We ran DFT (PBE) on InGa3Sb4 (P3m1, trigonal) and found that its cell volume per atom is 31.6 Å³ per atom.
When ScGaO3 (R3c, rhombohedral) is calculated with DFT (PBEsol), the length of lattice vector a is 5.174 Å, the c lattice constant is 13.74 Å, the crystal density is 5.089 g/cm3 and the nearest-neighbor distance averaged over all atoms is 1.960 Å.
We ran DFT (PBEsol) on KSnI2Br (Amm2, orthorhombic) (pressurized to 1.5 GPa) and found that its cell volume per atom is 40.9 Å³ per atom.
When WMo3 (P4/mmm) is calculated with PET-OMat-S (machine-learned potential), the VRH shear modulus G is 121.4 GPa, the Young's modulus (Voigt–Reuss–Hill average) is 315.1 GPa, the second-order elastic constant C11 is 415.8 GPa, the second-order elastic constant C12 is 200.9 GPa, the second-order elastic constant C13 is 161.6 GPa and the second-order elastic constant C33 is 454.7 GPa.
We ran r2SCAN meta-GGA on In3GaP4 (R3m) and found that its harmonic mean of the directional hole effective masses is 0.191 m_0.
When Ga4AsSb3 (Amm2, orthorhombic) (Amm2 ordering, 42% unlike pairs) is calculated with vdW-DF (remark: doubtful: it includes the strain energy of another functional's geometry), the formation enthalpy is -0.16 eV/atom.
We ran WC on Al2AsSb (R3m) (-0.5% biaxial strain in the (0001) plane) and found that its calculated VBM–CBM gap is 0.41 eV.
We ran DFT (PBEsol) on SnGe6Si (R3m, rhombohedral) (biaxially strained by -1% in the (11-20) plane) and found that its out-of-plane strain normal to (11-20) is 0.548 %.
We ran DFT-LDA on LaPtInSi2 (Pmm2, orthorhombic) (under uniaxial strain of +2% in the [100] direction) (remark: doubtful: it includes the strain energy of another functional's geometry) and found that its E(ε) − E(0) is 5.513 meV/atom.
We ran PW91 on L12 AuCu3 (Pm-3m) and found that its cell volume per atom is 13.5 Å³ per atom. When it is measured, the volume is 13.08 Å³/atom (diffraction).
We ran DFT (PBE) on HfTaNb2C4 (Cmmm, orthorhombic) (pressurized to 4.5 GPa) and found that its cell volume per atom is 11.4 Å³ per atom.
We ran PET-MAD-S 1.6 (machine-learned potential) on SnSi2CGe2 (Cm, monoclinic) (biaxially strained by -1.2% in the (001) plane) and found that its E(ε) − E(0) is 2.471 meV/atom and its ⟨σ_∥⟩ (tension positive) is -1.854 GPa.
We ran HSE06 hybrid DFT on aluminium niobate (AlNbO4) (P21, monoclinic) and found that its calculated smallest valence-to-conduction band gap at the same k-point is 4.144 eV.
When HfPtSi (Pnma) (+1% biaxial strain in the (001) plane) is calculated with r2SCAN meta-GGA, the E(ε) − E(0) is 3.463 meV/atom and the ⟨σ_∥⟩ (tension positive) is 3.462 GPa.
When GeSi2N4 (Pm, monoclinic) (under uniaxial strain of -3% in the [010] direction) is calculated with GFN1-xTB (tight binding), the cell volume per atom is 11.6 Å³ per atom.
We ran PET-OMAD-S (machine-learned potential) on Zr3CN2 (C2/m, monoclinic) and found that its bulk modulus B is 232 GPa.